{"formula": "Ca3Fe2O5Br2", "sg": "I4/mmm", "xc": "r2SCAN+D3(BJ)", "volume [Å³/atom]": 15.5}
{"formula": "SrPd2SnP", "sg": "I4mm", "case": "(001)-plane biaxial strain: +1.2%", "xc": "MACE-MPA-0 (machine-learned potential)", "volume [Å³/atom]": 21.3}
{"formula": "Pb2SnSe3", "sg": "P-3m1", "xc": "PBEsol", "volume [Å³/atom]": 27.7}
{"formula": "C9H4BrN3S2", "sg": "P21/c", "xc": "HSE06+D3", "volume [Å³/atom]": 13.6, "experiment": "volume = 13.59 Å³/atom (293 K, diffraction)"}
{"formula": "VAu3", "sg": "Pm-3m", "xc": "LDA", "volume [Å³/atom]": 16.2}
{"formula": "TiSn3SSe7", "sg": "P3m1", "case": "(0001)-plane biaxial strain: -1.5%", "xc": "rVV10", "volume [Å³/atom]": 25.2}
{"formula": "ordered Al0.5Ga0.5", "sg": "Amm2", "xc": "MACE-MPA-0 (machine-learned potential)", "volume [Å³/atom]": 18.1}
{"formula": "In4BPAs4", "sg": "Imm2", "xc": "PET-MAD-S 1.6 (machine-learned potential)", "volume [Å³/atom]": 24.5}